Simulation summary

1. rhombohedral LiCuBi₂O₆ (space group R32): WC mean atomic volume 12.8 A^3/atom
2. orthorhombic TiSi (space group Cmmm): MACE-MPA-0 (machine-learned potential) mean atomic volume 14.4 A^3/atom
3. monoclinic TaSnS₂Se₂ (space group Pm): PBE+D3(BJ) mean atomic volume 23.0 A^3/atom
4. orthorhombic TiVSi₂ (space group Pmm2): PBE mean atomic volume 14.1 A^3/atom
5. tetragonal Y₂Pd₂Pb (space group P4/mbm): PBEsol mean atomic volume 21.8 A^3/atom; vs experimental value: volume 21.95 Å³/atom (diffraction)
6. GaAl3As2Sb2 (space group Pm): SevenNet-0 (machine-learned potential) mean atomic volume 26.5 A^3/atom
7. trigonal Si₃CGe₂ (space group P3m1): SevenNet-0 (machine-learned potential) mean atomic volume 17.2 A^3/atom
8. orthorhombic ordered AlP₀.₅As₀.₅ (space group Pmn2₁): PBE+D3 mean atomic volume 22.1 A^3/atom